- Ac1 F2 I1 (space group P-3m1), ε_[1-100] = -2.4%, uniaxial: r2SCAN+D3(BJ) lattice constant a 4.286 Å, lattice constant c 11.83 Å, density 6.799 g/cm³, mean distance to the nearest neighbour 2.719 Å, shortest distance from I to its first shell of neighbours 3.398 Å, longest distance from I to its first shell of neighbours 3.598 Å
- Al2 As1 Ga1 In1 Sb3 (space group Pm): r²SCAN lattice constant a 7.519 Å, lattice constant b 4.333 Å, lattice constant c 7.530 Å, density 4.871 g/cm³, mean distance to the nearest neighbour 2.592 Å, β of the conventional cell 109.4 °
- F6 N1 O2 Pt1 (space group Cmmm): r2SCAN+D3(BJ) (remark: doubtful: two programs disagree under rVV10) lattice constant a 6.662 Å
- Ga2AlP2As (space group Imm2): GGA-PBEsol lattice constant a 3.901 Å, lattice constant b 11.71 Å, lattice constant c 5.519 Å, density 3.995 g/cm³, mean distance to the nearest neighbour 2.371 Å
- Al1 C2 Nb4 Zn1 (space group P-6m2): GGA-PBEsol lattice constant a 3.115 Å, lattice constant c 13.65 Å, density 7.065 g/cm³, mean distance to the nearest neighbour 2.332 Å
- TiPtGe (space group P-6m2): r²SCAN lattice constant a 4.306 Å, lattice constant c 2.868 Å, density 11.38 g/cm³, mean distance to the nearest neighbour 2.613 Å, mean distance from Pt to its 3 nearest neighbours 2.486 Å
- B2 Co2 La1 (space group I4/mmm): r²SCAN lattice constant a 3.580 Å, lattice constant c 10.28 Å, density 7.013 g/cm³, mean distance to the nearest neighbour 2.193 Å, shortest distance from La to its first shell of neighbours 3.072 Å, longest distance from La to its first shell of neighbours 3.580 Å; vs lab value: a = 3.61, c = 10.2 Å (ThCr2Si2 type, polycrystal, powder X-ray diffraction)
- hexagonal InGaO3 (space group P63/mmc): r²SCAN lattice constant a 3.321 Å, lattice constant c 12.04 Å, density 6.713 g/cm³, mean distance to the nearest neighbour 1.988 Å, shortest distance from In to its first shell of neighbours 2.188 Å, longest distance from In to its first shell of neighbours 2.188 Å; vs lab value: a = 3.31, c = 12.039 Å (database record of J. Inorg. Nucl. Chem. 30)
- As1 Ba1 Br1 Mg1 (space group P4/nmm), biaxial ε∥ = +2%, (110) plane: r²SCAN lattice constant a 4.794 Å, lattice constant c 10.59 Å, density 4.321 g/cm³, mean distance to the nearest neighbour 2.985 Å, shortest distance from Br to its first shell of neighbours 3.213 Å, longest distance from Br to its first shell of neighbours 3.440 Å
- MgCd2HgTe4 (space group P-42m): HSE lattice constant a 6.533 Å, lattice constant c 6.548 Å, density 5.705 g/cm³, mean distance to the nearest neighbour 2.816 Å, shortest distance from Mg to its first shell of neighbours 2.801 Å, longest distance from Mg to its first shell of neighbours 2.801 Å
- MgTiPtPd (space group F-43m): r²SCAN lattice constant a 6.293 Å, density 9.962 g/cm³, mean distance to the nearest neighbour 2.725 Å
- Xe (space group P6_3/mmc): HSE06+D3 lattice constant a 4.675 Å, lattice constant c 7.642 Å, density 3.015 g/cm³, mean distance to the nearest neighbour 4.675 Å, shortest distance from Xe to its first shell of neighbours 4.675 Å, longest distance from Xe to its first shell of neighbours 4.678 Å; vs lab value: Xe (P63/mmc): a = 4.34 Å (film, 26 K); Xe (solid, Fm-3m): density 3.779 g/cm³ (0 K)
- Ga1 In1 N4 Sc2 (space group Amm2), ε_[100] = -2.4%, uniaxial: r²SCAN lattice constant a 3.335 Å, lattice constant b 6.847 Å, lattice constant c 9.726 Å, density 4.942 g/cm³, mean distance to the nearest neighbour 2.034 Å, shortest distance from N to its first shell of neighbours 1.990 Å
- orthorhombic CsPbBr3 (space group Pnma), ε_[100] = +1.2%, uniaxial: r²SCAN lattice constant a 9.970 Å, lattice constant b 4.593 Å, lattice constant c 16.88 Å, density 4.983 g/cm³, mean distance to the nearest neighbour 3.118 Å, shortest distance from Pb to its first shell of neighbours 2.865 Å; vs lab value: CsPbBr3 (perovskite, Pnma): a = 5.874 Å (on the paper's own axes); unstrained CsPbBr3 (orthorhombic, Pnma): density 4.86 g/cm³
- F4 Si1 (space group I-43m), at p = 6 GPa: r2SCAN+D3(BJ) lattice constant a 4.894 Å, density 2.949 g/cm³, mean distance to the nearest neighbour 1.555 Å, shortest distance from Si to its first shell of neighbours 1.555 Å, longest distance from Si to its first shell of neighbours 1.555 Å; vs lab value: F4 Si1 (I-43m) at ambient pressure: a = 5.41 Å (128 K), density 2.18 g/cm³
- Ag2 Ge1 S2 Se2 Sr1 (space group C2): r²SCAN lattice constant a 10.48 Å, lattice constant b 6.946 Å, lattice constant c 7.124 Å, density 5.129 g/cm³, mean distance to the nearest neighbour 2.449 Å, β of the conventional cell 131.7 °
- YGa3Al2 (space group P-3m1): r²SCAN lattice constant a 4.520 Å, lattice constant c 6.262 Å, density 5.276 g/cm³, mean distance to the nearest neighbour 2.743 Å
- CaMgBiI (space group R-3m): HSE06+D3 lattice constant a 4.671 Å, lattice constant c 44.02 Å, density 4.795 g/cm³, mean distance to the nearest neighbour 3.024 Å
- ZrTi2Ni3Si3 (space group P3m1), +1.5% biaxial strain in the (0001) plane: r²SCAN lattice constant a 4.033 Å, lattice constant c 9.692 Å, density 5.440 g/cm³, mean distance to the nearest neighbour 2.389 Å, shortest distance from Zr to its first shell of neighbours 2.492 Å, longest distance from Zr to its first shell of neighbours 2.521 Å
- Co2 Ge2 Y1 (space group I4/mmm), biaxial ε∥ = -1.5%, (001) plane: r²SCAN lattice constant a 3.864 Å, lattice constant c 10.22 Å, density 7.661 g/cm³, mean distance to the nearest neighbour 2.446 Å, shortest distance from Ge to its first shell of neighbours 2.301 Å, longest distance from Ge to its first shell of neighbours 2.612 Å; vs lab value: unstrained Co2 Ge2 Y1 (ThCr2Si2-type tetragonal, I4/mmm): a = 3.97, c = 10.06 Å (300 K, powder x-ray diffraction)
- Se1 Te2 Zn3 (space group Pmm2): r²SCAN lattice constant a 4.226 Å, lattice constant b 12.68 Å, lattice constant c 5.945 Å, density 5.529 g/cm³, mean distance to the nearest neighbour 2.543 Å
- Sc3In2GaN6 (space group P3m1): r²SCAN lattice constant a 3.493 Å, lattice constant c 16.19 Å, density 5.031 g/cm³, mean distance to the nearest neighbour 2.073 Å, shortest distance from In to its first shell of neighbours 2.137 Å, longest distance from In to its first shell of neighbours 2.189 Å
- Ba1 Fe1 P2 Rh1 (space group I-4m2): r²SCAN lattice constant a 3.875 Å, lattice constant c 12.59 Å, density 6.289 g/cm³, mean distance to the nearest neighbour 2.489 Å, shortest distance from Ba to its first shell of neighbours 3.374 Å, longest distance from Ba to its first shell of neighbours 4.328 Å
- Ag1 Al2 Cu1 O4 (space group P-6m2), biaxial ε∥ = -0.5%, (0001) plane: r²SCAN lattice constant a 2.848 Å, lattice constant c 11.80 Å, density 5.796 g/cm³, mean distance to the nearest neighbour 1.915 Å, shortest distance from O to its first shell of neighbours 1.865 Å, longest distance from O to its first shell of neighbours 2.112 Å
- Al2 S2 Se1 (space group C2/m): r2SCAN+D3(BJ) lattice constant a 19.62 Å, lattice constant b 3.568 Å, lattice constant c 6.029 Å, density 3.105 g/cm³, mean distance to the nearest neighbour 2.288 Å, β of the conventional cell 93.16 °
- Cs3 F1 H2 (space group Immm), biaxial ε∥ = +0.75%, (001) plane: r²SCAN lattice constant a 4.421 Å, lattice constant b 6.272 Å, lattice constant c 13.19 Å, density 3.811 g/cm³, mean distance to the nearest neighbour 3.079 Å, shortest distance from Cs to its first shell of neighbours 3.029 Å
- Ag2 La1 Pt2 (space group Fmmm): r²SCAN lattice constant a 5.691 Å, lattice constant b 5.692 Å, lattice constant c 12.88 Å, density 11.85 g/cm³, mean distance to the nearest neighbour 2.779 Å, mean distance from Ag to its 8 nearest neighbours 2.814 Å
- Hg2 Se1 Te1 (space group R3m), biaxial ε∥ = +4.5%, (11-20) plane: r²SCAN lattice constant a 4.625 Å, lattice constant c 46.15 Å, density 7.404 g/cm³, mean distance to the nearest neighbour 2.779 Å, shortest distance from Se to its first shell of neighbours 2.718 Å, longest distance from Se to its first shell of neighbours 2.815 Å
- As1 Ca2 Cl1 Mg2 Se2 (space group Imm2): r²SCAN lattice constant a 5.599 Å, lattice constant b 5.793 Å, lattice constant c 11.64 Å, density 3.492 g/cm³, mean distance to the nearest neighbour 2.732 Å
- Ge1 La1 N1 Pd1 (space group P4/nmm): r²SCAN lattice constant a 3.982 Å, lattice constant c 8.864 Å, density 7.844 g/cm³, mean distance to the nearest neighbour 2.157 Å
- Cd1 S2 Sn1 (space group C2/m), biaxial ε∥ = +2.4%, (001) plane: r²SCAN lattice constant a 13.49 Å, lattice constant b 4.088 Å, lattice constant c 6.779 Å, density 5.319 g/cm³, mean distance to the nearest neighbour 2.751 Å, shortest distance from Sn to its first shell of neighbours 2.782 Å
- Ag1 Al1 S2 (space group P3m1), biaxial ε∥ = +3%, (0001) plane: r²SCAN lattice constant a 3.622 Å, lattice constant c 6.742 Å, density 4.312 g/cm³, mean distance to the nearest neighbour 2.441 Å, shortest distance from Ag to its first shell of neighbours 2.429 Å, longest distance from Ag to its first shell of neighbours 2.711 Å; vs lab value: unstrained Ag1 Al1 S2 (chalcopyrite, I-42d): density 3.94 g/cm³; unstrained Ag1 Al1 S2 (P3m1): a = 3.5, c = 6.84 Å (diffraction)